- spinel HgIn₂S₄: r2SCAN computed bandgap energy 1.02 eV; vs expt.: band gap 1.67 eV (10 K, optical transmission)
- 6H-SiC, biaxially strained by +0.5% in the (0001) plane: GW (G0W0@PBE) computed bandgap energy 2.83 eV; vs expt.: unstrained SiC (6H, P63mc): band gap 3.0 eV (300 K)